With r2SCAN, we obtain for TiRhAs [F-43m, cubic] (uniaxial [111] strain of +2%) a volume of 17 Å³/atom. In experiments on unstrained TiRhAs (Pnma), the volume is 14.88 Å³/atom (diffraction). Calculations on Cu2CdGeS2Se2 [Fmm2, orthorhombic] with SG4 yield a volume of 21 Å³/atom. With PBEsol, we obtain for ordered Cs0.5Rb0.5H2As [Pm, monoclinic] a volume of 25 Å³/atom. With rVV10, we obtain for MnPd2O6 [P-31m, trigonal] a volume of 11 Å³/atom. Calculations on ordered Sn0.75Ge0.25C [Amm2, orthorhombic] with SOGGA11 yield a volume of 16 Å³/atom. Calculations on GeO2 [I-42d] with PET-OMAD-S+D3(BJ) (machine-learned potential) yield a volume of 15 Å³/atom. Measurements on GeO2 (P42/mnm) find a volume of 9.22 Å³/atom (diffraction). Calculations on VFeF6 [R-3, rhombohedral] with r2SCAN+rVV10 yield a volume of 12 Å³/atom. With PET-MAD-S 1.6 (machine-learned potential), we obtain for InGaAl3Sb5 [R3m] a volume of 30 Å³/atom. Calculations on K2CdSnBr6 [R3, rhombohedral] with r2SCAN yield a volume of 35 Å³/atom. With r2SCAN-L, we obtain for Mg2HfTiO6 [R3] a volume of 11 Å³/atom. Calculations on SrMgPd2Zn2 [P-3m1, trigonal] with OFR2 yield a volume of 20 Å³/atom. With r2SCAN, we obtain for CaS3 [P-42_1m, tetragonal] a volume of 21 Å³/atom. With MACE-MPA-0 (machine-learned potential), we obtain for Rh3Pd3Zn3InGa2 [Cmm2] (at 2 GPa) a volume of 15 Å³/atom. With PBEsol, we obtain for ZrHfNbN3 [P3m1, trigonal] (under biaxial strain of -2.25% in the (0001) plane) a volume of 11 Å³/atom. Calculations on LaGaOSeS [P2_1/m, monoclinic] with r2SCAN yield a volume of 20 Å³/atom. With r2SCAN, we obtain for Si2CSn [Fmm2] (-3% biaxial strain in the (010) plane) a volume of 18 Å³/atom. With PET-MAD-S 1.6+D3(BJ) (machine-learned potential), we obtain for LuHAt2 [P6_3/mmc, hexagonal] a volume of 27 Å³/atom. With r2SCAN+D3(BJ)-ATM, we obtain for Ca3N2 [P-3m1, trigonal] a volume of 17 Å³/atom. With PET-MAD-S 1.6 (machine-learned potential), we obtain for Be3Zn2SeTe4 [R3m] (-0.75% uniaxial strain along [11-20]) a volume of 24 Å³/atom. With r2SCAN, we obtain for ordered Mg0.75Zn0.25ZrBi [I4mm, tetragonal] a volume of 24 Å³/atom. With HSE06, we obtain for BeAg2HfTe3Se [P1, triclinic] a volume of 29 Å³/atom. With r2SCAN, we obtain for PtAu2 [C2/m] a volume of 17 Å³/atom. Calculations on NaAgTe [Cmme] with PBEsol yield a volume of 31 Å³/atom. With PET-MAD-S 1.6 (machine-learned potential), we obtain for CaAgCuSi2 [I-4m2, tetragonal] (at a pressure of 6 GPa) a volume of 17 Å³/atom. With MACE-MPA-0 (machine-learned potential), we obtain for Au2AgCuIn2 [C2, monoclinic] a volume of 19 Å³/atom. Calculations on In4GaAs5 [Imm2] with HSE06 yield a volume of 27 Å³/atom. With rSCAN, we obtain for Zr6CN5 [P-31m, trigonal] a volume of 12 Å³/atom. Calculations on CsCl-type KH (under biaxial strain of +1.2% in the (001) plane) with r2SCAN (remark: doubtful) yield a volume of 20 Å³/atom. Experiment gives unstrained KH (Fm-3m) a volume of 23.15 Å³/atom (diffraction). With PET-OMat-S (machine-learned potential), we obtain for ScRhAg2 [I4/mmm] a volume of 17 Å³/atom. Calculations on CdCN2 [R-3m, rhombohedral] with r2SCAN+D3(BJ)-ATM yield a volume of 13 Å³/atom. When it is measured, the volume is 13.10 Å³/atom (diffraction). With MACE-MPA-0 (machine-learned potential), we obtain for Ga3AlSbP2N [Pmm2] a volume of 19 Å³/atom. With HSEsol, we obtain for YPd2Sn [Fm-3m] (at 7.5 GPa) a volume of 18 Å³/atom. As measured, YPd2Sn (Fm-3m) at ambient pressure has a volume of 18.81 Å³/atom (diffraction).